DFT results

Within PBEsol, a neutral Sn monovacancy (VSn) in monoclinic Rb2ThSnS4 (P2/m, monoclinic) (cell size N_atoms = 32) is found to have a calculated width of the largest electronic gap close to EF of 0.881 eV and a calculated HOMO-LUMO energy gap ΔEHL of 0.587 eV.
triclinic Y7RuO12 (P-1, triclinic) (large pair separation) was studied in r2SCANh, where its calculated width of the largest electronic gap close to EF equals 1.962 eV, its calculated HOMO-LUMO energy gap ΔEHL equals 1.962 eV, its net spin magnetisation per cell equals 2 Bohr magnetons and its highest spin moment of any atom equals 0.760 Bohr magnetons.
Se on the Nb site (SeNb) in trigonal Ba3SrNb2O9 (P-3m1, trigonal) (site fraction 1/4) was studied in PBEsol, where its calculated width of the largest electronic gap close to EF equals 1.888 eV and its calculated HOMO-LUMO energy gap ΔEHL equals 0.095 eV.
monoclinic Cd3Hg4ZnS8 (Pm, monoclinic) was studied in LDA, where its calculated width of the largest electronic gap close to EF equals 0.275 eV and its calculated HOMO-LUMO energy gap ΔEHL equals 0.275 eV.
monoclinic ScSeS (C2/m, monoclinic) was studied in HSE06, where its calculated width of the largest electronic gap close to EF equals 0.908 eV and its calculated HOMO-LUMO energy gap ΔEHL equals 0.908 eV.
Mo3S4 (R-3) was studied in r2SCAN+D3(BJ), where its calculated width of the largest electronic gap close to EF equals 0.422 eV and its calculated HOMO-LUMO energy gap ΔEHL equals 0.000 eV. In experiments on it, the band gap is 0 eV (Mo6PbS8 type, a metal, no gap).
tetragonal lithium tetraiodogallate (I-4, tetragonal) was studied in DSH, where its calculated width of the largest electronic gap close to EF equals 5.256 eV and its calculated HOMO-LUMO energy gap ΔEHL equals 5.256 eV.
Sn on the As site (SnAs) in monoclinic NaScAs2O7 (C2, monoclinic) (16.7% Sn doping) was studied in PBEsol, where its calculated width of the largest electronic gap close to EF equals 3.337 eV and its calculated HOMO-LUMO energy gap ΔEHL equals 0.000 eV.
orthorhombic CdZn3Se4 (Pmm2, orthorhombic) was studied in mBEEF, where its calculated width of the largest electronic gap close to EF equals 1.740 eV and its calculated HOMO-LUMO energy gap ΔEHL equals 1.740 eV. Measurements on CdZn3Se4 (alloy, F-43m) find a band gap of 2.46 eV (film, 15 K, photoluminescence).
Within SCAN0, a neutral Bi-on-Sb antisite (site 1 of 5) in BiSb5Te9 (P3m1) (45-atom cell) is found to have a calculated width of the largest electronic gap close to EF of 1.034 eV and a calculated HOMO-LUMO energy gap ΔEHL of 1.034 eV.
Within HSE06, Be on the O site (BeO) (3-fold site) in orthorhombic red lead (Pbam, orthorhombic) (site fraction 1/16) is found to have a calculated width of the largest electronic gap close to EF of 0.577 eV and a calculated HOMO-LUMO energy gap ΔEHL of 0.577 eV. Measurements on undoped Pb3O4 (red lead, P42/mbc) find a band gap of 2.25 eV.
trigonal In2Al6P5As3 (P3m1, trigonal) was studied in PBEsol, where its calculated width of the largest electronic gap close to EF equals 0.749 eV and its calculated HOMO-LUMO energy gap ΔEHL equals 0.749 eV.
Within AM05, a neutral O monovacancy (VO) (site 6 of 7) in triclinic BaCrP2O7 (P-1, triclinic) (cell size N_atoms = 44) is found to have a calculated width of the largest electronic gap close to EF of 0.750 eV and a calculated HOMO-LUMO energy gap ΔEHL of 0.750 eV.
Within HSEsol, As substituting for Ga in wurtzite GaN (P63mc) (1 in 18) is found to have a calculated width of the largest electronic gap close to EF of 2.102 eV and a calculated HOMO-LUMO energy gap ΔEHL of 2.102 eV. When undoped GaN (P63mc) is measured, the band gap is 3.39 eV (bulk).
As on the Te site (AsTe) (site 2 of 2) in monoclinic Cu2CdSnSTe3 (Cm, monoclinic) (site fraction 1/12) was studied in HSE06 (remark: doubtful: a missing or small moment may come from starting with too little spin, or none), where its calculated width of the largest electronic gap close to EF equals 0.560 eV and its calculated HOMO-LUMO energy gap ΔEHL equals 0.000 eV.
A neutral As-on-Sb antisite (site 3 of 3) in Ga6AlAs4Sb3 (P1) (28-atom cell) was studied in SCAN+rVV10, where its calculated width of the largest electronic gap close to EF equals 0.268 eV and its calculated HOMO-LUMO energy gap ΔEHL equals 0.268 eV.